{"formula": "LaNi2Al5", "sg": "Immm", "xc": "r²SCAN", "shear modulus [GPa]": 67, "Young's modulus E [GPa]": 164}
{"formula": "ilmenite sodium antimonate", "sg": "R-3", "xc": "r2SCAN+rVV10", "total magnetic moment per atom [Bohr magnetons per atom]": 0.00}
{"formula": "CuB6S2", "sg": "C2/m", "case": "treated as non-magnetic", "xc": "PBE", "ΔHf [eV per atom]": -0.11}
{"formula": "Eu3Be2Si4", "sg": "P-62m", "xc": "r²SCAN", "total magnetic moment per atom [Bohr magnetons per atom]": 2.38}
{"formula": "cubic rhenium trioxide", "case": "(100) slab", "expt.": "ReO3 (Pm-3m): work function 6.75 eV (film, polycrystalline)", "xc": "PBE", "vacuum work function [eV]": 5.90}
{"formula": "ZnFeO2", "sg": "C2/m", "xc": "r2SCAN+U", "atomic volume [Å³/atom]": 10.0}
{"formula": "arsenopyrite-type RuSbTe", "xc": "r2SCAN+rVV10", "total magnetic moment per atom [Bohr magnetons per atom]": 0.00}
{"formula": "tetragonal bismuth oxybromide", "sg": "P4/nmm", "expt.": "smallest direct gap 3.0 eV (293 K, optical absorption)", "xc": "HSE06", "calculated Eg (direct) [eV]": 3.27}
{"formula": "CaAlSi", "sg": "P6_3/mmc", "xc": "r²SCAN", "shear modulus [GPa]": 42, "Young's modulus E [GPa]": 102}
{"formula": "RbAg3Te2", "sg": "C2/m", "xc": "a Pourbaix diagram (r2SCAN+rVV10, with tabulated energies of ions and oxides)", "worst-case fractional loss of atoms except O and H by dissolution or volatilisation at pH 1 for potentials from −0.7 to 0.7 V [%]": 100, "volume of oxygen-bearing solid products relative to the original volume at the maximum Pourbaix decomposition energy (pH 1, −0.7 to 0.7 V)": 0.0, "maximum Pourbaix decomposition energy at pH 1 from −0.7 to 0.7 V [eV per atom]": 0.59}
{"formula": "stannite-type Cu2HgSnSe4", "xc": "r2SCAN+rVV10", "shear modulus [GPa]": 21, "Young's modulus E [GPa]": 56}
{"formula": "TaOs2Be", "sg": "Fm-3m", "xc": "PBE", "atomic volume [Å³/atom]": 14.1}
{"formula": "CsBi2CdO6", "sg": "P-1", "xc": "r2SCAN+rVV10", "calculated energy gap [eV]": 1.04}
{"formula": "Ni2In-type MnCoSi", "sg": "P6_3/mmc", "xc": "PBE", "calculated energy gap [eV]": 0.00}
{"formula": "Ra2PbCoO6", "sg": "I4/mmm", "xc": "r2SCAN+U", "density [g/cm^3]": 9.16, "energy relative to competing phases [meV/atom]": 113, "Fermi-level density of states [per eV per atom]": 0.06}
{"formula": "Ba2CoO4", "sg": "C2/m", "expt.": "Ba2CoO4 (monoclinic, P21/c): ordered moment 2.69 μB (single crystal, for Co, 5 K, single-crystal neutron diffraction)", "xc": "r2SCAN+U", "largest atomic magnetic moment [μB]": 2.96, "saturation magnetisation μ_0M_s [T]": 0.00, "energetic preference for ferromagnetism over the lowest-lying alternative ordering [meV per magnetic atom]": -20}